{"formula": "Li2AuGa", "sg": "F-43m, no. 216", "xc": "PBEsol", "density ρ [g/cm³]": 8.063, "⟨d_NN⟩ [Å]": 2.657, "length of lattice vector a [Å]": 6.137, "average distance from the Au site to its 8 nearest neighbors [Å]": 2.657, "measured": "a = 6.188 Å"}
{"formula": "wurtzite GaN", "xc": "AM05", "theoretical E_g (direct) [eV]": 1.952, "measured": "band gap 3.39 eV (bulk)"}